Computed values

Q: What does hybrid DFT (HSE06) give for a neutral Au antisite on the vanadium site (Au_V) in AuIrV6 in Pm-3 (32-atom host supercell, chemical potentials taken from the elemental phases) (remark: doubtful: it includes the strain energy of another functional's geometry)?
A: The E_form is 1.13 eV.

Q: What does HISS give for the (010) surface of CaZrO3 in Cmcm (20.7 Å film)?
A: The calculated VBM–CBM gap is 3.22 eV.

Q: What does r2SCAN+rVV10 give for NiCaCN(1 0 0) in P4/nmm (10.3 Å thick)?
A: The specific surface energy is 1.76 J m⁻².

Q: What does r2SCAN+D4 give for a neutral Zn vacancy (VZn) in ZnCa in Cmcm (24-atom supercell)?
A: The density of states N(E) averaged over approximately EF ± 0.4 eV is 0.732 states/eV per atom.

Q: What does DFT (PBEsol) give for NbZrHf2N4(11-20) in R-3m (6.3 Å thick)?
A: The vacuum work function is 3.25 eV.

Task: estimate the DFT (r2SCAN) result for a neutral Sr vacancy (VSr) in NbCrSr2O6 in C2/m (30-atom supercell) (remark: not the ground state).
Answer: calculated max. energy gap near EF 1.412 eV and calculated HOMO-LUMO gap 0.000 eV
In the lab, undoped NbCrSr2O6 (Fm-3m) shows a band gap of 2.36 eV (diffuse reflectance).

Task: estimate the DFT (r2SCAN) result for Au4In2Sb in P21/m.
Answer: density of states N(E) averaged over approximately EF ± 0.4 eV 0.386 states/eV per atom

Q: What does DFT (r2SCAN) give for ordered Cs1.5Rb1.5Bi in P3m1?
A: The VRH shear modulus G is 4.72 GPa, the aggregate Young's modulus Y (VRH) is 12.13 GPa, the elastic stiffness c11 is 17.41 GPa, the elastic stiffness c12 is 7.88 GPa and the elastic stiffness c13 is 3.63 GPa.

Task: estimate the HSE12 result for the (100) surface of LaRu2GeSi in I4mm (6.3 Å film).
Answer: calculated VBM–CBM gap 0.00 eV

Task: estimate the DFT (PBEsol) result for Nb3CN2(0 0 1) in Immm (14.1 Å thick).
Answer: vacuum work function 3.50 eV

Q: What does hybrid DFT (HSE06) give for a Se substitutional on Cl (SeCl) (1-fold site) in Hg2PdRb2Cl8 in C2/m (sublattice concentration 1/16)?
A: The a-axis lattice constant is 11.81 angstrom, the b-axis length is 7.101 angstrom, the unit-cell parameter c is 10.18 angstrom, the mean dopant–nearest-neighbour distance is 2.421 angstrom and the relative change in mean atomic volume is 0.823 %.

Task: estimate the SCAN+rVV10 result for a P substitutional on Mg (PMg) in rock-salt magnesium selenide in Fm-3m (sublattice concentration 1/16).
Answer: net magnetic moment of the simulation cell (spin only) 1 μB and maximum spin magnetic moment on a single atom 0.339 μB

Q: What does DFT (r2SCAN) give for MgZn2-type Ni2U?
A: The density of states N(E) averaged over approximately EF ± 0.4 eV is 1.386 states/eV per atom, the spin polarization near EF is 29.37 % and the maximum spin magnetic moment on a single atom is 1.394 μB.

Q: What does r2SCAN+rVV10 give for a Zn substitutional on Co (ZnCo) in Sn4CoSc in Fmmm (sublattice concentration 1/4)?
A: The density of states N(E) averaged over approximately EF ± 0.4 eV is 0.544 states/eV per atom.

Q: What does rVV10 give for GeS2 in P21/c?
A: The enthalpy of formation is -0.42 eV atom⁻¹.
In the lab, GeS2 (phase not stated) shows a formation enthalpy of -125.4 kJ/mol (298 K).

Q: What does r2SCAN-L give for B1 neptunium monotelluride?
A: The density of states N(E) averaged over approximately EF ± 0.2 eV is 2.370 states/eV per atom, the avg. Fermi velocity vF is 1.269 10⁵ m/s, the spin polarization near EF is 80.06 % and the maximum spin magnetic moment on a single atom is 4.134 μB.